At the PBE level, Nb6As5P (C2, monoclinic) (+2% biaxial strain in the (001) plane) shows a volume of 18.0 Å³ per atom.
At the PBE level, a 2D sheet of tungsten sulfide (WS2) (+3% biaxial strain in its plane) shows a lowest optical phonon at the zone centre (negative if imaginary) of 277.3 cm⁻¹.
According to AM05, Zn4S3Se (P3m1, trigonal) (+1.5% biaxial strain in the (0001) plane, other dimensions held) has a calculated smallest direct gap of 1.669 eV.
At the PBE level, HfZr2SiO8 (I-4) shows a density of 6.574 g/cm³, a mean distance to the nearest neighbour of 1.894 Å, a lattice constant a of 4.983 Å, a lattice constant c of 10.52 Å and a mean distance from the Si site to its 4 nearest neighbours of 1.678 Å.
At the HSE06@PBE level, PbSnO3 (Amm2) shows a calculated band gap of 2.18 eV. Measurements on PbSnO3 (Fd-3m) find a band gap of 2.8 eV (powder, UV-vis diffuse reflectance).
At the WC level, Sn2SeS3 (R-3m) shows a volume of 24.3 Å³ per atom.
According to PET-OMat-S (machine-learned potential), Bi2SbCl (R-3m) has a lowest optical phonon at the zone centre (negative if imaginary) of 58.19 cm⁻¹.
At the r²SCAN level, Ac2ZnSn (Fm-3m) shows an energy of formation of -0.49 eV per atom.
At the r²SCAN level, Ru2FeBi (Fm-3m) shows a lowest optical phonon at the zone centre (negative if imaginary) of 172.7 cm⁻¹.
At the PBE level, MnHgSSe (P3m1, trigonal) (remark: doubtful) shows a density of states within about 0.2 eV of the Fermi level of 0.043 states/eV per atom and a spin polarisation near the Fermi level of 45.38 %.
According to PBEsol, Sr2GeTiO6 (P-3m1, trigonal) (on the lattice of Sr2GeMnO6) has a calculated band gap of 2.52 eV.
At the PBE level, PbRuO4 (Cmmm) (at 8 GPa) shows a net moment of 0.00 μB per atom.
According to HSE06, Li5ScN2Te (P4/mmm, tetragonal) (on the lattice of Li5GaN2Te) has a calculated band gap of 0.98 eV.
At the PBEsol level, Nb4TaVC2N4 (Cm, monoclinic) (+1% uniaxial strain along [100]) shows a calculated band gap of 0.00 eV.
At the WC level, zirconium tantalum cobalt silicide (ZrTaCoSi2) (I-4m2, tetragonal) (remark: doubtful: it includes the strain energy of another functional's geometry) shows an energy of formation of -0.48 eV per atom.
According to PBEsol, zinc blende SiGe (F-43m, cubic) (-0.75% biaxial strain in the (001) plane) (remark: without LO-TO splitting) has a top optical phonon of 414 cm⁻¹. In experiments on Si0.5Ge0.5 (diamond-type random alloy, Fd-3m), the highest zone-centre phonon is 490 cm⁻¹ (film, 300 K, Raman scattering).
According to PBE, HfZrTiSiO8 (I-4m2, tetragonal) (-0.8% biaxial strain in the (001) plane) has a volume of 11.7 Å³ per atom.
At the PBE level, titanium tin sulfide (TiSnS4) (Imma, orthorhombic) (-0.5% uniaxial strain along [001]) shows a lattice constant a of 6.987 Å, a lattice constant b of 7.449 Å, a lattice constant c of 10.33 Å, a density of 3.641 g/cm³, a mean distance to the nearest neighbour of 2.481 Å and a shortest distance from Sn to its first shell of neighbours of 2.574 Å.
According to SevenNet-0 (machine-learned potential), VZrCN (R3m) has an elastic constant C44 of 62.77 GPa, a Poisson's ratio (Hill average) of 0.383, a longitudinal speed of sound in a polycrystal of 7.020 km/s, a transverse speed of sound in a polycrystal of 3.056 km/s and an elastic Debye temperature of 465.4 K.
At the PBEsol level, the Zr-Co-Al compound ZrCo4Al8 (I4/mmm, tetragonal) shows an energy of formation of -0.53 eV per atom.
At the SevenNet-l3i5 (machine-learned potential) level, silver copper chloride (Ag3Cu2Cl5) (C2/m, monoclinic) (-3% biaxial strain in the (010) plane) shows an energy relative to the unstrained cell of 3.626 meV/atom and a mean in-plane stress, positive in tension of -0.868 GPa.
At the PET-OMat-S (machine-learned potential) level, lanthanum bismuth aluminum oxide (LaBiAl2O6) (P4/mmm, tetragonal) shows a volume of 11.0 Å³ per atom.
At the HSE06@PBE level, gallium nitride (GaN) (+1.5% biaxial strain in the (11-20) plane) shows a calculated smallest direct gap of 2.907 eV. When unstrained GaN (wurtzite, P63mc) is measured, the band gap is 3.44 eV (300 K).
According to PBEsol, HfZrGe2Se8 (C222, orthorhombic) has an energy of formation of -0.53 eV per atom.